Simulation summary

According to rev-vdW-DF2, In2 Se5 in Cc (-3% [100] uniaxial strain) has an average volume per atom of 27 Å³/atom.
At the rVV10 level, C3H6N6O5 in P2_1/c (at 1.5 gigapascals) shows an average volume per atom of 9 Å³/atom. Experiment gives C3H6N6O5 (P21/c) at ambient pressure a volume of 9.64 Å³/atom (173 K, diffraction).
According to r2SCAN meta-GGA, In1 Pt3 in I4/mmm (+1.6% [110] uniaxial strain) has an average volume per atom of 16 Å³/atom. In experiments on unstrained In1 Pt3 (Pm-3m), the volume is 15.86 Å³/atom (diffraction).
At the PET-MAD-S 1.6 (machine-learned potential) level, Al2 C3 W5 in R-3m shows an average volume per atom of 13 Å³/atom.
According to PET-OMat-S (machine-learned potential), BaPdAgBiSb in Pma2 (at 1.5 GPa) has an average volume per atom of 27 Å³/atom.
At the r2SCAN+D3(BJ)-ATM level, TiPt2S2Se4 in P3m1 (at 1.5 GPa) shows an average volume per atom of 20 Å³/atom.
According to HSE06 hybrid DFT, Mg5 Se6 Sr1 in C2/m has an average volume per atom of 22 Å³/atom.
According to MACE-MPA-0 (machine-learned potential), Al2 N2 Ti3 V1 in P-3m1 (P-3m1 site ordering, fraction of unlike pairs = 17%) has an average volume per atom of 13 Å³/atom.